DFT results

Nd$_{5}$Ni$_{6}$In$_{11}$ [Cmmm] was studied in DFT-r2SCAN, where its formation enthalpy equals -0.5 eV atom⁻¹.
Sc2SeS2 [Fddd] was studied in r2SCAN+rVV10, where its crystal density equals 3.52 g/cm^3, its signed distance to the hull of all other phases (positive above) equals 1 meV per atom and its energy of cohesion equals 5.59 eV atom⁻¹.
A vanadium substitutional on aluminum in cubic AlP was studied in the study of a defect (r2SCAN, along one configuration coordinate), where its defect luminescence FWHM at 300 K equals 0.27 eV and its total Huang-Rhys (HR) factor of the defect centre equals 4.4.
Within the study of doping limits (r2SCAN+rVV10, against HSE06's band edges), CsBa3Ga5Se10Cl2 [P1] is found to have an n-type pinning energy below the CBM of 1.22 eV and a p-type doping limit relative to the valence band maximum of 0.88 eV.
Within DFT-PBEsol, WMo(1 1 0) surface [Cmmm] is found to have a surface energy per unit area of 3.5 J m⁻².
Within DFT-r2SCAN, CeSi [Pnma] (remark: the magnetic order is undecided) is found to have a maximum local magnetic moment of 1.09 μ_B, a magnetisation μ$_{0M}$ of 0.35 T, an abs(P(E$_{F}$)) of 16 % and an E(lowest non-FM order) − E(FM) of -2 meV per magnetic atom. Experiment gives CeSi (Pnma) a saturation moment per atom of 0.875 μB (orthorhombic FeB-type, single crystal).
Within DFT-r2SCAN, a neutral nitrogen vacancy in Ba$_{4}$VN$_{4}$ [P$\bar{1}$] is found to have a change in net spin moment caused by a single vacancy of 1 μ_B.
Within G0W0@r2SCAN, SrBe3O4 [P-62c] is found to have a computed G₀W₀ gap of 6.79 eV.
Ag$_{2}$Ga$_{2}$Se$_{3}$S [C2] was studied in HSE06 with spin-orbit coupling where it matters, averaged at 300 K, over all directions, where its average hole effective mass (HSE06) equals 0.64 m_e.
Within r2SCAN+U, 2H delafossite CuCrO$_{2}$ is found to have a volume per atom of 11 A^3/atom. Measurements on it find a volume of 10.92 Å³/atom (diffraction).
α-SrCN$_{2}$ [Pnma] was studied in DFT-HSE06, where its computed E$_{g}$^dir equals 5.56 eV.
Within DFT-r2SCAN, the (112) surface of TaSi [Cmcm] is found to have a surface energy per unit area of 1.5 J m⁻².